Simulation summary

Compound	Symmetry	Case	experimental value	Method	Remark	Result
Ca2HfZrO6	R3	-	-	r²SCAN, of the electrons alone, at long wavelengths	-	birefringence Δn 0.035; refractive index 2.017
rock-salt HfN	Fm-3m	-	volume = 11.53 Å³/atom (diffraction)	r²SCAN+rVV10	-	volume 11.5 Å3/atom
ThH2S	Pmmn	-	-	DFT-r2SCAN	-	D_calc 7.71 g/cm^3; energy relative to competing phases -61 meV/atom; cohesive energy 4.67 eV atom⁻¹
PaB2C	Cmmm	-	-	DFT-r2SCAN	-	D_calc 9.63 g/cm^3; energy relative to competing phases 58 meV/atom; cohesive energy 7.16 eV atom⁻¹; DOS at the Fermi level 0.46 per eV per atom
Sc3Pt7Si4	C2/m	(112) slab	-	RPBE	-	non-dissociative N2 adsorption energy with the RPBE functional -0.20 eV
RbTi2W3N6	P-6m2	-	-	DFT-r2SCAN	-	volume 10.9 Å3/atom
NaInI3	R-3	-	-	r²SCAN+rVV10	-	G-modulus 7 GPa; Young's modulus of elasticity 17 GPa
In31NbSe32	R3m	(01-12) slab	-	r²SCAN+rVV10	may be polar	surface formation energy 0.46 J m⁻²
α-phosphorus heptasulfide	-	-	-	r²SCAN+rVV10	-	compression modulus 12 GPa
Ti2Bi2N	R-3m	-	-	vdW-DF-cx	-	volume 19.2 Å3/atom
ZnHfTa2O8	C2/c	-	-	DFT-r2SCAN	-	electronic part of the relative permittivity (εel) 4.66; frequency of the softest optical mode at the Brillouin-zone center 65 1/cm; wavenumber of the highest vibrational mode at the Brillouin zone center with TO–LO splitting 849 1/cm
magnesium dimolybdate	Pa-3	(100) slab	-	DFT-r2SCAN	-	surface formation energy 0.27 J m⁻²
LiTaTeO6	P4_2nm	-	-	DFT-r2SCAN	-	STH binding energy 0.41 eV; STH level depth 1.78 eV
orthorhombic perovskite strontium stannate	Pnma	-	density = 6.434 g/cm³ (perovskite, from unit-cell volume)	DFT-r2SCAN	-	D_calc 6.37 g/cm^3; energy relative to competing phases -39 meV/atom; cohesive energy 5.20 eV atom⁻¹
decafluorobiphenyl	Fdd2	-	-	r²SCAN+rVV10	-	compression modulus 14 GPa
Sn2GeO6	P-421m	-	-	DFT-r2SCAN	-	volume 11.1 Å3/atom
K4Be3O5	C2/c	-	-	DFT-r2SCAN	-	compression modulus 52 GPa
Sc16Ge11Bi	P-4	-	-	DFT-r2SCAN	-	compression modulus 85 GPa
cesium orthoborate	R-3c	-	-	DFT-HSE06	-	theoretical direct band gap 2.83 eV; theoretical band gap in the presence of spin-orbit coupling 2.81 eV
Ca3Cd2O5	Immm	-	-	DFT-HSE06	-	theoretical direct band gap 3.04 eV
LiMo2N3	P6322	neutral N vacancy	-	DFT-r2SCAN	-	total magnetic moment difference (cell with one vacancy minus perfect cell) 1 μ_B
Sb2TeSe5	Cmcm	-	-	r²SCAN+rVV10	-	magnetic moment 0.00 μB per atom
Ti4TaN5	C2/m	no spin	-	DFT-r2SCAN	-	D_calc 7.54 g/cm^3; cohesive energy 6.84 eV atom⁻¹; DOS at the Fermi level 0.431 per eV per atom
Ca4Ta2O9	P2_1/c	(100) slab	-	DFT-r2SCAN	-	surface formation energy 1.18 J m⁻²
Y4ZrN5	I4/m	-	-	DFT-r2SCAN	-	D_calc 6.13 g/cm^3; energy relative to competing phases 9 meV/atom; cohesive energy 6.58 eV atom⁻¹; DOS at the Fermi level 0.15 per eV per atom
CsNaCa2Re2O10	P2_1/m	-	-	DFT-r2SCAN	-	enthalpy of formation -2.32 eV atom⁻¹
Bi2Nb3S6	P6_3/mcm	-	-	HSE06 with spin-orbit coupling	-	theoretical VBM–CBM gap 0.00 eV
Y2Pd	Pnma	-	-	DFT-r2SCAN	-	volume 25.5 Å3/atom
BaHf3Sb4	Fmmm	-	-	r²SCAN+rVV10	-	theoretical VBM–CBM gap 0.00 eV
Pb2HfO6	Pbcn	-	-	DFT-r2SCAN	no self-trapped carrier was found	self-trapping energy of the electron polaron 0.00 eV
BaGdCo3B3F	P4/nmm	-	-	DFT-r2SCAN	-	enthalpy of formation -0.99 eV atom⁻¹
Ba8Cr7ThF48	R-3	-	-	DFT-HSE06	-	enthalpy of formation -3.34 eV atom⁻¹